DFT results

We ran r²SCAN on orthorhombic CGe12Si52 (Cmm2) (spin polarisation off) and found that its formation energy is 0.06 eV per atom. We ran r²SCAN on double perovskite Ba2MgMoO6 and found that its theoretical least direct gap is 2.55 eV. In experiments on it, the band gap is 2.7 eV (powder, diffuse reflectance). We ran r²SCAN on trigonal Hf3N4Sc2 (P-3m1) and found that its volume is 12.8 Å³ per atom. We ran the study of adsorption in BEEF-vdW (on RPBE's structures) on rhombohedral Al2CoFe4(11-20) (R-3m) and found that its spread of the adsorption energy of H over BEEF-vdW's ensemble is 0.07 eV, its spread of the adsorption energy of N over BEEF-vdW's ensemble is 0.26 eV and its spread of the adsorption energy of H less that of N over BEEF-vdW's ensemble is 0.22 eV. When TiNb4C4 (I4/m) is calculated with GGA-PBEsol, the magnetic moment is 0.00 μB per atom. When interstitial F in ZrNi2Si2 (I4/mmm) is calculated with r²SCAN, the binding energy of one added F atom is 0.03 eV, the volume that one added F atom takes up is 12.3 Å³ and the change of the cell's net moment with one F atom added is 0.00 μB. When orthorhombic Cr10O15Sr (Cmce) is calculated with r²SCAN, the formation energy is -2.38 eV per atom. When triclinic Ba7Ge8O24Sr (P1) is calculated with HSE, the magnetic moment is 0.00 μB per atom. When orthorhombic Fe10ScSi2 (Immm) is calculated with r²SCAN, the volume is 12.5 Å³ per atom. We ran r2SCAN+U on triclinic CaCrO7P2 (P-1) and found that its bulk modulus is 67 GPa. We ran r²SCAN on orthorhombic In2Mo3O12(010) and found that its surface energy is 0.60 J/m². We ran r²SCAN on tetragonal Ba4O15Sn5Sr (P4/mmm) and found that its density is 6.99 g/cm³, its energy above competing phases is 8 meV/atom and its cohesive energy is 5.18 eV/atom. When CaC2-type BaO2 is calculated with r²SCAN, the density is 5.64 g/cm³, the energy above competing phases is -191 meV/atom and the cohesive energy is 4.64 eV/atom. Measurements on BaO2 (I4/mmm) find a density of 5.43 g/cm³ (tetragonal). We ran r2SCAN+rVV10 on double perovskite Ca3O6Te and found that its density is 4.46 g/cm³, its energy above competing phases is -75 meV/atom and its cohesive energy is 5.31 eV/atom. When tetragonal CrIn31O32 (I4mm) is calculated with r²SCAN (remark: the magnetic order is undecided), the largest atomic moment is 2.52 μB, the magnetisation is 0.03 T and the lead of parallel spins over the best other order is 0.0 meV per magnetic atom. When the (10-11) surface of Sr2Mg7 (R-3m) is calculated with r²SCAN, the surface energy is 0.68 J/m². We ran r²SCAN on V2MnCo3Ga2 (Pn-3m) and found that its largest atomic moment is 2.17 μB, its magnetisation is 0.25 T, its size of the spin polarisation at Fermi level is 100 % and its lead of parallel spins over the best other order is -47 meV per magnetic atom. When tetragonal CuNiZn2 (P4/mmm) is calculated with r²SCAN, the mean energy of a set of vacancies is 0.67 eV. When rhombohedral AlGeTe (R-3m) is calculated with r²SCAN, the theoretical band gap is 0.93 eV. When rhombohedral Ba4Cr2MoO12W (R-3m) is calculated with r²SCAN (remark: the magnetic order is undecided), the largest atomic moment is 2.23 μB, the magnetisation is 0.18 T and the size of the spin polarisation at Fermi level is 100 %. When rock-salt ScAs (Fm-3m) is calculated with r2SCAN+rVV10, the surface energy of the lowest termination of the easiest face is 0.92 J/m² and the work function of the lowest termination of the easiest face is 4.36 eV. When Zn2GaO2N (P63mc) is calculated with r²SCAN, the magnetic moment is 0.00 μB per atom. When LuO3Pr perovskite is calculated with r²SCAN, the bulk modulus is 158 GPa. We ran r²SCAN on YCrO3 (Pnma) and found that its magnetic moment is 0.00 μB per atom. We ran r²SCAN on trigonal Ba8O24Ta7 (P3m1) (remark: with most of the surface rearranged) and found that its elongation of the equilibrium shape is 1, its flatness of the equilibrium shape is 1.66, its share of the equilibrium shape on its main form of face is 47 %, its mean surface energy of the equilibrium shape is 0.80 J/m², its formation energy of a 5 nm particle is -3.115 eV per atom and its sphericity of the equilibrium shape is 0.84. We ran r²SCAN on orthorhombic Mn4Si4Zr3 (Immm) and found that its bulk modulus is 124 GPa. When Cu2MgGeTe4 (I-42m) is calculated with r2SCAN+rVV10, the density is 5.43 g/cm³, the energy above competing phases is 31 meV/atom and the cohesive energy is 3.31 eV/atom. When monoclinic ZnC6O8N2·2H2O (C2/c) is calculated with r2SCAN+rVV10, the depth of the self-trapped electron's level is 1.24 eV and the electron self-trapping energy is 0.61 eV. We ran r²SCAN on F_i in tetragonal NbNi9Sn2 (P4/mmm) and found that its binding energy of one added F atom is -0.43 eV, its volume that one added F atom takes up is 13.6 Å³ and its change of the cell's net moment with one F atom added is 0.00 μB. We ran r2SCAN+rVV10 on Ga(IO3)3 (P63) and found that its density is 5.34 g/cm³, its energy above competing phases is -43 meV/atom and its cohesive energy is 3.22 eV/atom. When hexagonal AlCs6K3Sb4 (P63/mmc) is calculated with r2SCAN+rVV10, the shear modulus is 9 GPa and the Young's modulus is 23 GPa. We ran r²SCAN on interstitial Li in Hf4CN3 (R-3m) and found that its binding energy of one added Li atom is -4.45 eV, its voltage for one added Li atom is -4.45 V, its volume that one added Li atom takes up is 7.8 Å³ and its change of the cell's net moment with one Li atom added is 0.00 μB.